Calculated properties

RbBe4As2P (C2/m) was studied in HSE06, where its E_f equals -0.3 eV atom⁻¹.
Within PET-OMat-S (machine-learned potential), Zr2Ti2Mo3N7 (R3m) is found to have a K_0 of 269 GPa.
Fe3Cu2Co2 (C2/m) was studied in r²SCAN, where its magnetization M equals 1.7 Bohr magnetons per atom.
Within MACE-MPA-0 (machine-learned potential), Ti2Cu3 (P4/nmm) (+3.6% equibiaxial strain in (001)) is found to have a volume per atom of 14 Å³ per atom. Experimentally, unstrained Ti2Cu3 (P4/nmm) has a volume of 13.67 Å³/atom (diffraction).
Ga2Si2S7 (C2/m) was studied in PBEsol, where its K_0 equals 54 GPa.
Within SevenNet-l3i5 (machine-learned potential), Mo3V2 (P4/mmm) is found to have a volume per atom of 15 Å³ per atom.
Within HSE06, ordered In0.375Ga0.625As (R3m) (R3m site ordering, fraction of unlike pairs = 25%) is found to have a calculated min. direct gap of 0.585 eV.
Within PBEsol+DMFT, Co6Al (R-3) (at 6 GPa) is found to have a maximum dynamically screened moment of a d shell in the paramagnetic state of 0.985 Bohr magnetons, a maximum short-time (τ = 0) d-shell moment of 1.640 Bohr magnetons and a ratio of the quasiparticle effective mass to the band mass of 3.130.